With PBE, we obtain for Cd2Bi [P63/mmc] a length of lattice vector a of 5.497 Å, a lattice parameter c of 6.215 Å, a D_calc of 8.858 g/cm^3, an avg. NN distance rNN of 3.107 Å, a shortest Cd–neighbor distance in the first coordination shell of 3.107 Å and a maximum first-shell bond length around cadmium of 3.534 Å.

Calculations on PbSn₄S₅ [I4/mmm] (+1% [110] uniaxial strain) with LDA yield a strain energy per atom of 1.250 meV atom⁻¹ and a uniaxial normal stress (compression negative) of 1.592 GPa.

Calculations on AgCuO [Cmme] with PBEsol yield a calculated band gap of 0.27 eV.

Calculations on SnSiGe2 [Pm] (+1.5% biaxial strain in the (100) plane) with SevenNet-0 (machine-learned potential) yield a mean atomic volume of 25.8 Å^3/atom.

With PBE, we obtain for Ba₂TiSnO₆ [P4/mmm] a length of lattice vector a of 4.106 Å, a lattice parameter c of 8.171 Å, a D_calc of 6.476 g/cm^3, an avg. NN distance rNN of 2.185 Å, a shortest Sn–neighbor distance in the first coordination shell of 2.053 Å and a maximum first-shell bond length around tin of 2.124 Å.

With GFN1-xTB (tight binding), we obtain for ordered Ga₀.₇₅Al₀.₂₅As [Cm] ((001) in-plane biaxial strain of -1%) a minimum optical phonon frequency ω_min at the Γ point (imaginary modes negative) of 42.63 1/cm.

With CHGNet 0.3.0 (machine-learned potential), we obtain for HfNbO₄ [R-3m] (+2.4% [0001] uniaxial strain) a mean atomic volume of 10.9 Å^3/atom.

Experimentally, LaScO3 (Pnma) at ambient pressure has a band gap of 6.0 eV (onset of optical conductivity). Calculations on LaScO₃ (lanthanum scandate) [P3m1] (pressure: 4 GPa) with HSE06 yield a calculated min. direct gap of 5.484 eV.

With r2SCAN, we obtain for PbPtAs₂ [R3m] (pressure: 4 GPa) a density of states within about 0.2 eV of the Fermi energy of 0.423 states/eV per atom and a ⟨vF⟩ of 6.439 10⁵ m/s.

With PBEsol, we obtain for WAsSe4 [I41/a] a density of states within about 0.4 eV of the Fermi energy of 0.576 states/eV per atom.

With LDA, we obtain for YGe₂SbSe₅ [P3m1] a directionally averaged hole effective mass (harmonic mean) of 0.812 m_0.

Experiment gives HfSiO4 (I41/amd) a volume of 10.73 Å³/atom (diffraction). Calculations on HfSiO₄ (hafnium silicate) [Cmmm] with r2SCAN yield a mean atomic volume of 10.1 Å^3/atom.

Calculations on TaWSe₄ [C2/m] (+2% [001] uniaxial strain) with optB88-vdW yield a calculated band gap of 0.00 eV.

In the lab, Te (P3121) shows a band gap of 0.33 eV (298 K). With HSE06, we obtain for tellurium-I a calculated min. direct gap of 0.601 eV.

Calculations on Zr3Mo3Si2 [R32] (+1% biaxial strain in the (0001) plane) with PBEsol yield a length of lattice vector a of 7.317 Å, a lattice parameter c of 8.691 Å, a D_calc of 7.636 g/cm^3, an avg. NN distance rNN of 2.611 Å, a shortest Mo–neighbor distance in the first coordination shell of 2.561 Å and a maximum first-shell bond length around molybdenum of 3.185 Å.

Calculations on CuSnO₂ [P4mm] ((001) in-plane biaxial strain of +0.5%) with optB88-vdW yield a density of states within about 0.2 eV of the Fermi energy of 0.340 states/eV per atom and a ⟨vF⟩ of 3.865 10⁵ m/s.

Experiment gives SrPb3 (P4/mmm) a volume of 30.84 Å³/atom (diffraction). Calculations on SrPb₃ [Pm-3m] with PBEsol yield a mean atomic volume of 30.1 Å^3/atom.

With PBE, we obtain for NbAsI [P-6m2] (remark: doubtful: it includes the strain energy of another functional's geometry) an E_form of -0.14 eV/atom.

Calculations on Pt₂ZnCoO₄ [P2/m] ((100) in-plane biaxial strain of -1%) with PET-MAD-S 1.6 (machine-learned potential) yield a mean atomic volume of 10.6 Å^3/atom.

With PBE, we obtain for MgGeN₂ (magnesium germanium nitride) [R3m] ((0001) in-plane biaxial strain of -1%) (remark: without LO-TO splitting) a maximum zone-center phonon frequency (no LO-TO splitting) of 808 1/cm.

Calculations on KTaO3 [Pm-3m] (+0.8% biaxial strain in the (001) plane) with PBEsol yield a strain energy per atom of 2.288 meV atom⁻¹ and an average in-plane normal stress (+ tensile, − compressive) of 3.869 GPa.

With PBEsol, we obtain for FeCo₇ [Cmm2] a calculated band gap of 0.00 eV.

Calculations on Pb4S3Se [R-3m] (-0.8% uniaxial strain along [0001]) with PBE (remark: without LO-TO splitting) yield a maximum zone-center phonon frequency (no LO-TO splitting) of 222 1/cm.

Calculations on LiAgFeTe2 [C2/m] (at 6 GPa) with RPBE (remark: not the ground state) yield a magnetic moment per atom of 0.60 μB/atom.